First-principles data

compound  space group  case  theory  work function [eV]  expt.
tetragonal Bi$_2$CuO$_4$  I4/mmm, no. 139  (100) surface plane, d$_{slab}$ = 7.8 Å  DFT-HSE06  5.33  Bi2CuO4 (P4/ncc): work function 5.79 eV (film, UPS secondary-electron cutoff)